Simulation summary

At the r2SCAN+rVV10 level, InSb2Se4 in R-3m shows a shear modulus of 11 GPa and a Young's modulus of 31 GPa. At the HSE06 hybrid DFT level, cubic In3GaP4 in P-43m, #215 shows a calculated least direct gap of 1.58 eV and a calculated band gap with spin-orbit coupling of 1.54 eV. Experiment gives In0.75Ga0.25P (P63mc) a band gap of 1.6 eV (nanostructure, 10 K, photoluminescence assigned to band-to-band emission).